When GeTe (R3m) is measured, the shear modulus is 20 GPa (resonant ultrasound spectroscopy at room temperature), the Young's modulus is 58.5 GPa (rhombohedral, ceramic, 300 K, derived from ultrasonic sound velocities) and the Poisson's ratio is 0.25 (rhombohedral, ceramic, 300 K, derived from ultrasonic sound velocities). PBE0 predicts that alpha-germanium telluride has a G (polycrystalline average) of 25.4 GPa, a Young's modulus (isotropic average) of 60.9 GPa, a ν_iso of 0.198, a stiffness matrix element C11 of 92.7 GPa, a stiffness matrix element C12 of 20.2 GPa and a stiffness matrix element C13 of 19.8 GPa.